Computed values

cubic titanium orthosilicate [F-43m] by DFT (r2SCAN) -> bulk modulus 121 GPa
Ni6Fe3Si3O16 [R3m] by hybrid DFT (HSE06) -> Heyd–Scuseria–Ernzerhof (HSE06) energy gap E<sub>g</sub> 1.27 eV
orthorhombic ordered MnSe<sub>0.5</sub>S<sub>0.5</sub> [Pmmn] by r²SCAN+rVV10 -> calculated density 5.07 g/cc, formation energy with respect to competing phases 8 meV atom⁻¹, atomisation energy per atom 4.19 eV atom⁻¹
monoclinic IrTeI [C2/m] by r²SCAN+rVV10 -> calculated density 8.84 g/cc, formation energy with respect to competing phases 41 meV atom⁻¹, atomisation energy per atom 4.07 eV atom⁻¹
LiFeSiO4 [I-4] by r²SCAN+U -> ΔH<sub>f</sub> -2.42 eV atom⁻¹
La3Au4Ge4 [Immm], no spin by DFT (PBE) -> calculated density 10.04 g/cc, atomisation energy per atom 4.36 eV atom⁻¹, D(E<sub>F</sub>) 0.31 per eV per atom
monoclinic ordered BiBr<sub>0.5</sub>Cl<sub>0.5</sub> [C2/m] by r²SCAN+rVV10 -> cell volume per atom 32.6 Å^3/atom
orthorhombic UVN<sub>3</sub> [Pnma] by DFT (r2SCAN) -> cell volume per atom 11.0 Å^3/atom
triclinic CuSeO<sub>4</sub>·H<sub>2</sub>O [P-1] by a test of r²SCAN's magnetic order (no splitting calculated) -> mean AM spin splitting at the HSE06 level 0.000 eV
BaRh2SbAs [I4mm] by DFT (r2SCAN) -> calculated density 7.72 g/cc, atomisation energy per atom 4.52 eV atom⁻¹, D(E<sub>F</sub>) 0.64 per eV per atom
orthorhombic Ba<sub>3</sub>Sr<sub>4</sub>O<sub>7</sub> [Immm] by DFT (r2SCAN) -> ε<sub>elec</sub> from r2SCAN 3.70
rock salt silver(I) bromide by hybrid DFT (HSE06) -> calculated smallest direct gap 3.87 eV [measured: AgBr (phase not stated): smallest direct gap = 4.44 eV (4.2 K, exciton peak plus binding energy, optical absorption)]
rock salt yttrium monoantimonide [Fm-3m] by the RPA on formation and cohesion (on PBE's orbitals) -> energy of formation from the elements within the RPA -1.35 eV atom⁻¹, RPA atomization energy per atom 4.72 eV atom⁻¹ [measured: formation enthalpy = -249.3 kJ/mol (powder, high-temperature direct synthesis calorimetry), cohesive energy = 911 kJ/mol (heats of formation)]
monoclinic BaIn<sub>2</sub>As<sub>2</sub> [P2<sub>1</sub>/m] by DFT (r2SCAN) -> cell volume per atom 29.8 Å^3/atom
orthorhombic NaPdSe [Pbam] by DFT (r2SCAN) -> cell volume per atom 21.3 Å^3/atom
monoclinic KCr<sub>3</sub>As<sub>3</sub> [P2<sub>1</sub>/m] by DFT (r2SCAN) -> total magnetic moment per atom 0.00 μB per atom
Cs2AgBiCl6 double perovskite [Fm-3m] by DFT (r2SCAN) -> bulk modulus 28 GPa
orthorhombic CrGe<sub>2</sub>O<sub>6</sub> [Cmmm] by r²SCAN+U (remark: the magnetic order is undecided) -> total magnetic moment per atom 0.22 μB per atom
monoclinic Na<sub>2</sub>FeO<sub>3</sub> [C2/m], double counting: following, kelvin: 600 by PBEsol+DMFT at 600 K with no U on the anions -> magnetic-ion contribution to the states at the poorer edge of the DMFT gap (0 if there is no gap or a wide band sets it) 44 %
monoclinic LaHf<sub>3</sub>TaO<sub>10</sub> [Cm] by DFT (PBE) -> ΔH<sub>f</sub> -3.34 eV atom⁻¹
fcc rhodium monohydride, spin polarization neglected by DFT (PBE) -> bulk modulus 231 GPa
orthorhombic LaScS<sub>3</sub> [Pnma] by DFT (PBE) -> cell volume per atom 22.9 Å^3/atom
K2PtBr6 [P21/c] by DFT (PBE) -> calculated density 4.18 g/cc, formation energy with respect to competing phases -75 meV atom⁻¹, atomisation energy per atom 2.74 eV atom⁻¹ [measured: K2PtBr6 (Fm-3m): density = 4.66 g/cm³]
triclinic Cs<sub>4</sub>PbO<sub>4</sub> [P-1] by DFT (r2SCAN) -> calculated density 5.53 g/cc, formation energy with respect to competing phases -65 meV atom⁻¹, atomisation energy per atom 3.24 eV atom⁻¹
rhombohedral ZnCrF<sub>6</sub> [R-3] by DFT (r2SCAN) -> calculated density 4.02 g/cc, formation energy with respect to competing phases -39 meV atom⁻¹, atomisation energy per atom 3.97 eV atom⁻¹
VPt2Zn [I4/mmm] by DFT (r2SCAN) -> total magnetic moment per atom 0.00 μB per atom
orthorhombic KBOS [Cmc2<sub>1</sub>] by r²SCAN+rVV10 -> calculated energy gap 3.28 eV
LiYCo4 [F-43m] by DFT (r2SCAN) -> cell volume per atom 14.0 Å^3/atom
tetragonal Na<sub>2</sub>Fe<sub>5</sub>O<sub>8</sub> [P-4] by DFT (r2SCAN) -> largest atom-resolved magnetic moment 3.51 μ_B, saturation magnetisation μ_0M_s 0.24 T, absolute spin polarisation at the Fermi level 18 %, energetic preference for ferromagnetism over the lowest-lying alternative ordering -361 meV per magnetic atom
tetragonal Mn<sub>2</sub>Co<sub>2</sub>N [P4/mmm] by DFT (r2SCAN) -> G 77.9 GPa, Young's modulus 195 GPa
K2TaO3(OH) [Cm] by DFT (r2SCAN) -> calculated density 4.91 g/cc, formation energy with respect to competing phases 12 meV atom⁻¹, atomisation energy per atom 5.28 eV atom⁻¹
Sr3Os2Tc2O12 [R32] by r²SCAN+rVV10 -> largest atom-resolved magnetic moment 1.42 μ_B, saturation magnetisation μ_0M_s 0.00 T